| Compound | Space group | System | Functional | Remark | Result | expt. |
|---|---|---|---|---|---|---|
| zinc-blende beryllium oxide | - | - | DFT-HSE06 | - | calculated minimum direct band gap 9.578 eV | BeO (wurtzite, P63mc): band gap = 10.6 eV |
| 4H-SiC | P63mc | -1.5% biaxial strain in the (11-20) plane | DD-r2SCANH | - | calculated minimum direct band gap 4.697 eV | unstrained SiC (3C, F-43m): smallest direct gap = 6.0 eV (298 K) |
| K2CdBr2Cl2 | C2/m | -2.25% biaxial strain in the (001) plane, other dimensions held | MS0 | - | calculated minimum direct band gap 4.329 eV | - |
| InBiNa2S4 | P2/m, #10 | - | DFT-r2SCAN | - | calculated minimum direct band gap 2.307 eV | - |
| LiK2As | R3m, #160 | - | HSEsol | - | calculated minimum direct band gap 0.864 eV | - |
| K4IClBr2 | I-4 | +1.5% biaxial strain in the (001) plane | GW (G0W0@r2SCAN) | - | calculated minimum direct band gap 6.829 eV | - |
| Pt4Ti2HfSb4 | I-42m, #121 | - | SCAN | - | calculated minimum direct band gap 1.371 eV | - |
| TlKI2 | R3m, #160 | uniaxial strain ∥ [11-20]: +1.5% | AM05 | - | calculated minimum direct band gap 2.879 eV | - |
| Y2S3 | P-3m1 | - | DFT-HSE06 | - | calculated minimum direct band gap 3.042 eV | Y2S3 (monoclinic, P21/m): band gap = 2.58 eV |
| In2SrI4 | C2/m, #12 | biaxially strained by -2.4% in the (010) plane | DFT-HSE06 | - | calculated minimum direct band gap 2.922 eV | - |
| lead orthogermanate | P1, #1 | in the SnPb2O4 lattice | DSH+SOC | - | calculated minimum direct band gap 3.105 eV | - |
| InCd2CuS4 | I-42m, #121 | - | DFT-HSE06 | - | calculated minimum direct band gap 1.505 eV | - |
| Sn3ZrS7Se | P3m1, #156 | - | DFT-HSE06 | - | calculated minimum direct band gap 1.982 eV; hole effective mass mh* harmonically averaged over directions 0.529 m0 | - |
| GeSe2 | P41212 | - | r2SCAN50+SOC | - | calculated minimum direct band gap 4.968 eV | GeSe2 (P21/c): band gap = 2.5 eV (crystalline) |
| In3Ga3S3Te2Se | P31m | - | DFT-r2SCAN | - | calculated minimum direct band gap 0.686 eV | - |
| double perovskite ScLiK2F6 | - | - | DFT-HSE06 | - | calculated minimum direct band gap 9.404 eV | - |
| ScSr2O3Cl | P4/nmm, #129 | uniaxial strain ∥ [110]: -1.5% | r2SCANh | - | calculated minimum direct band gap 5.619 eV | - |
| MgAg2I4 | P-42m, #111 | - | DFT-HSE06 | - | calculated minimum direct band gap 3.403 eV | - |
| Pt2Hf3SSe9 | P3m1, #156 | uniaxial strain ∥ [1-100]: +0.5% | OFR2 | - | calculated minimum direct band gap 1.075 eV | - |
| BiCaKI6 | P312, #149 | biaxially strained by +0.8% in the (0001) plane | DFT-PBEsol | - | calculated minimum direct band gap 2.837 eV | - |
| GaIrTiZn | F-43m, #216 | in the MgTiIrGa lattice | DFT-HSE06 | - | calculated minimum direct band gap 1.071 eV | - |
| ScCu2YO4 | P-3m1 | - | DD-RSH-CAM | - | calculated minimum direct band gap 4.919 eV | - |
| rhombohedral perovskite lanthanum aluminate | - | [1-100], [11-20] shear strain component = +1.5% | DFT-HSE06 | - | calculated minimum direct band gap 5.154 eV | unstrained LaAlO3 (R-3c): band gap = 5.6 eV (single crystal, optical measurement) |
| BaAs3 | C2/m, #12 | biaxially strained by +1.6% in the (001) plane | HSE12s+SOC | doubtful | calculated minimum direct band gap 0.224 eV | - |